crystal & symmetry & functional & result & experiment \\
\hline
Nd2Te3 & Pnma & r2SCAN-L & lattice constant a 12.339 Å; lattice constant b 4.432 Å; lattice constant c 12.080 Å & a = 12.186, b = 4.387, c = 11.869 Å (153 K, diffraction, on the paper's own axes) \\
wurtzite AlN & P63mc & BLYP & lattice constant a 3.142 Å; lattice constant c 5.053 Å & a = 3.112, c = 4.982 Å (wurtzite) \\